Simulation summary

PdSeO3, P substituting for O (3-fold site) in a sheet, 1 in 18 | HSE03 | theoretical width of the largest electronic gap close to E_F 1.800 eV | theoretical ε(lowest unoccupied) − ε(highest occupied) 1.800 eV | net spin magnetic moment per cell 1 μB | largest local magnetic moment (spin contribution) 0.168 μB
Zr2FePtSb2 in I-42d | r2SCAN meta-GGA | theoretical width of the largest electronic gap close to E_F 1.204 eV | theoretical ε(lowest unoccupied) − ε(highest occupied) 1.204 eV
monoclinic LaAgSeTe in No. 14, I_Te center, 1 in 8 | HSE06 hybrid DFT | theoretical width of the largest electronic gap close to E_F 1.181 eV | theoretical ε(lowest unoccupied) − ε(highest occupied) 0.000 eV
zinc-blende Si0.5Ge0.5 | DD-PBE0 | theoretical width of the largest electronic gap close to E_F 0.875 eV | theoretical ε(lowest unoccupied) − ε(highest occupied) 0.875 eV [experiment: Si0.5Ge0.5 (alloy, amorphous): optical gap 1.45 eV (film, hydrogenated a-Si,Ge:H, about 50 at.% Ge, glow discharge, Tauc plot)]
β-CuCNS in No. 186 | r²SCAN+rVV10 | theoretical width of the largest electronic gap close to E_F 2.148 eV | theoretical ε(lowest unoccupied) − ε(highest occupied) 2.148 eV [experiment: band gap 3.6 eV]
monoclinic AgTeO3 in No. 11, As_Te center (6-fold site), 1 in 8 | r²SCANh | theoretical width of the largest electronic gap close to E_F 2.005 eV | theoretical ε(lowest unoccupied) − ε(highest occupied) 0.000 eV | net spin magnetic moment per cell 1 μB | largest local magnetic moment (spin contribution) 0.209 μB
tetragonal RbAgI2 in No. 119, Te_I center, 1 in 18 | SOGGA | theoretical width of the largest electronic gap close to E_F 1.476 eV | theoretical ε(lowest unoccupied) − ε(highest occupied) 0.215 eV
cubic InN, Ni_In center, 12.5% Ni | HISS | theoretical width of the largest electronic gap close to E_F 1.604 eV | theoretical ε(lowest unoccupied) − ε(highest occupied) 1.604 eV | net spin magnetic moment per cell 3 μB | largest local magnetic moment (spin contribution) 1.985 μB [experiment: undoped InN (zincblende, F-43m): band gap 0.61 eV (direct)]
rutile TiO2 in No. 136, Re_Ti center, 1 in 16 | DD-RSH-CAM (remark: doubtful) | theoretical width of the largest electronic gap close to E_F 2.390 eV [experiment: undoped TiO2 (rutile, P42/mnm): band gap 3.0 eV (direct)]
trigonal InSb in No. 156, Sc_In center, 1 in 18 | HSE12 | theoretical width of the largest electronic gap close to E_F 0.886 eV | theoretical ε(lowest unoccupied) − ε(highest occupied) 0.886 eV [experiment: undoped InSb (ZnS type, F-43m): band gap 0.17 eV (298 K)]
SiBiTe3, Ge_Bi center in a sheet, 1 in 6 | DFT (PBEsol) | theoretical width of the largest electronic gap close to E_F 1.117 eV | theoretical ε(lowest unoccupied) − ε(highest occupied) 0.000 eV
Cd4SSe2Te in R3m, neutral S-on-Se antisite (site 1 of 2), 32-atom cell | N12-SX | theoretical width of the largest electronic gap close to E_F 0.833 eV | theoretical ε(lowest unoccupied) − ε(highest occupied) 0.833 eV
CuCdAlS3 in Cm, neutral Cd vacancy, 36-atom cell | DFT-LDA (remark: doubtful: the moment doesn't fit the electron count, so bands are partly filled on this k-mesh) | theoretical width of the largest electronic gap close to E_F 1.080 eV | theoretical ε(lowest unoccupied) − ε(highest occupied) 0.000 eV
Ga3Al3P4As2 in Cm, neutral P vacancy (site 2 of 4), 36-atom cell | DFT-LDA | theoretical width of the largest electronic gap close to E_F 0.435 eV | theoretical ε(lowest unoccupied) − ε(highest occupied) 0.000 eV
rhombohedral Ba2LaTaO6 in No. 148, Ca_La center, 1 in 4 | r2SCAN meta-GGA | theoretical width of the largest electronic gap close to E_F 4.295 eV | theoretical ε(lowest unoccupied) − ε(highest occupied) 0.000 eV
MgVO2 in I41/amd | r²SCAN+SOC | theoretical width of the largest electronic gap close to E_F 1.502 eV | theoretical ε(lowest unoccupied) − ε(highest occupied) 1.502 eV
rhombohedral GaAl6P4As3 in No. 160, Al_As[0] center (site 1 of 3), 42-atom cell | HSE06 hybrid DFT | theoretical width of the largest electronic gap close to E_F 0.396 eV | theoretical ε(lowest unoccupied) − ε(highest occupied) 0.000 eV
rhombohedral InGa3Al3N7 in No. 160, V_N[0] center (site 2 of 7), 42-atom cell | r2SCAN meta-GGA | theoretical width of the largest electronic gap close to E_F 1.193 eV | theoretical ε(lowest unoccupied) − ε(highest occupied) 0.000 eV
orthorhombic ordered In0.2Ga0.8N in No. 44, C_N center (next to 2 Ga and 2 In), 1 in 15 | HSE06 hybrid DFT | theoretical width of the largest electronic gap close to E_F 1.110 eV | theoretical ε(lowest unoccupied) − ε(highest occupied) 1.110 eV | net spin magnetic moment per cell 1 μB | largest local magnetic moment (spin contribution) 0.436 μB [experiment: In0.2Ga0.8N (alloy, P63mc): band gap 2.4 eV (film, 298 K, n-type, corrected for Fermi energy using interpolated electron mass, resonant Raman scattering)]
double perovskite MgLa2GeO6, Cu_Ge center, 1 in 4 | HSE03 | theoretical width of the largest electronic gap close to E_F 3.490 eV | theoretical ε(lowest unoccupied) − ε(highest occupied) 0.610 eV | net spin magnetic moment per cell 1 μB | largest local magnetic moment (spin contribution) 0.531 μB
monoclinic ordered K0.4Li0.6Br in No. 12, F_i[0] center, 30-atom cell | r2SCAN meta-GGA | theoretical width of the largest electronic gap close to E_F 4.260 eV | theoretical ε(lowest unoccupied) − ε(highest occupied) 0.852 eV
monoclinic ordered WS0.25Te1.75 in No. 6 | GW (G₀W₀@PBEsol) | theoretical width of the largest electronic gap close to E_F 0.953 eV | theoretical ε(lowest unoccupied) − ε(highest occupied) 0.953 eV
epsilon-InSe in P-6m2, Fe substituting for Se (site 1 of 2), 6.25% Fe | r²SCAN0 | theoretical width of the largest electronic gap close to E_F 0.713 eV | theoretical ε(lowest unoccupied) − ε(highest occupied) 0.000 eV | net spin magnetic moment per cell 4 μB | largest local magnetic moment (spin contribution) 3.456 μB [experiment: undoped InSe (P-6m2): band gap 1.31 eV (4 K, near-band-edge photoluminescence peak)]
α-Cu3V2O8 in No. 2, Sb_V center, 1 in 4 | r²SCAN0 | theoretical width of the largest electronic gap close to E_F 4.364 eV | theoretical ε(lowest unoccupied) − ε(highest occupied) 4.364 eV | net spin magnetic moment per cell 6 μB | largest local magnetic moment (spin contribution) 0.790 μB [experiment: undoped Cu3V2O8 (P-1): band gap 2.18 eV (powder, diffuse reflectance)]